Calculated properties

PBEsol run on K2CoTe2 (Ibam), opposite spins on successive (010) layers finished: volume = 32.7 Å³/atom
evGW@r2SCAN run on Sr3Sb2O8 (R-3m), +2% biaxial strain in the (0001) plane, other dimensions held finished: calculated band gap = 5.59 eV
PBEsol run on Ti6ZnGa (Pm-3), (001)-plane biaxial strain: +3% finished: volume = 16.3 Å³/atom
PBEsol run on Au7Mn2 (P-31m) (remark: not the ground state) finished: bulk modulus = 153 GPa
r2SCAN+D3(BJ) run on C2I4O2Pt2 (C2/c), -0.75% biaxial strain in the (001) plane finished: calculated band gap = 1.84 eV
SCAN run on Hg3Cd3SSe5 (P3m1) finished: calculated band gap = 0.00 eV
r2SCAN+D3(BJ) run on ordered HfS1.5Te0.5 (C2/m), uniaxial strain ε = -2% along [010] finished: lattice constant a = 25.40 Å, lattice constant b = 3.631 Å, lattice constant c = 6.413 Å, density = 6.665 g/cm³, mean distance to the nearest neighbour = 2.579 Å, shortest distance from Hf to its first shell of neighbours = 2.507 Å
HSE06 run on ordered Mg0.6Hg0.4Se (R3m) finished: calculated band gap = 1.03 eV
PBEsol run on A15 V3Co, uniaxial strain ε = -3% along [001] finished: density of states within about 0.2 eV of the Fermi level = 0.790 states/eV per atom, energy relative to the unstrained cell = 14.25 meV/atom, uniaxial stress, positive in tension = -12.62 GPa
r2SCAN run on Cr2AlC (R3m) finished: bulk modulus = 204 GPa; vs lab value: Cr2AlC (P63/mmc): bulk modulus = 165 GPa (powder, synchrotron X-ray diffraction in diamond-anvil cell)
HSE06 run on CaPt2Au4 (I4/mmm), -1.2% uniaxial strain along [110] finished: volume = 18.6 Å³/atom
HSE06 run on CdZn2BiSb (P-3m1), (0001)-plane biaxial strain: -1% finished: density of states within about 0.2 eV of the Fermi level = 0.236 states/eV per atom
PBEsol run on Fr2AsOF5 (I4mm), uniaxial strain ε = -0.8% along [110] finished: volume = 21.2 Å³/atom
PET-OMAD-S (machine-learned potential) run on Cd3Lu4Ga (P4/mmm) finished: volume = 22.8 Å³/atom
PET-MAD-S 1.6 (machine-learned potential) run on RbK2Cu3As2 (R-3m) finished: lowest optical phonon at the zone centre (negative if imaginary) = 50.71 cm⁻¹
SevenNet-l3i5 (machine-learned potential) run on GeSeS (P4/mbm) finished: bulk modulus = 64 GPa
PET-OMAD-S (machine-learned potential) run on YVS4 (I4_1/a) finished: volume = 20.8 Å³/atom
vdW-DF2 run on TaMo3Se8 (Imm2) finished: density of states within about 0.4 eV of the Fermi level = 0.341 states/eV per atom
r2SCAN run on YNiLi (Pmma), constrained to the YNiCu lattice finished: mean distance to the nearest neighbour = 2.468 Å, mean distance from the Li site to its 3 nearest neighbours = 2.364 Å
v2-sregTM run on La5As4Bi (I4/mmm), -3% uniaxial strain along [110] finished: reflectance at 589 nm = 33.94 %, refractive index at 589 nm = 3.092, extinction coefficient at 589 nm = 1.407, extinction coefficient at 193 nm = 2.136
MACE-MPA-0 (machine-learned potential) run on AuGaGeSe4 (I-4) finished: bulk modulus = 33 GPa
r2SCAN+D3(BJ) run on SnTeS4 (P-1) finished: volume = 24.0 Å³/atom
r2SCAN+D3(BJ)-ATM+SOC run on AuBSe2 (I-42d) finished: mean electron effective mass = 0.10 m_e
LDA run on CrO2 (R3m), constrained to the MoO2 lattice finished: density of states within about 0.2 eV of the Fermi level = 0.316 states/eV per atom, mean Fermi velocity = 2.279 10⁵ m/s